Simulation summary

PBEsol+SOC predicts that AlNiCoTi (P42/mmc) has a density of states within about 0.4 eV of the Fermi energy of 0.812 states/eV per atom and a total energy with respect to the F-43m-ordered phase of 83.45 meV/atom.
r²SCAN+SOC gives Rh3Pu (Pm-3m) (+2.4% biaxial strain in the (111) plane) an atomic volume of 16.1 Å³ per atom. As measured, unstrained Rh3Pu (Pm-3m) has a volume of 16.51 Å³/atom (diffraction).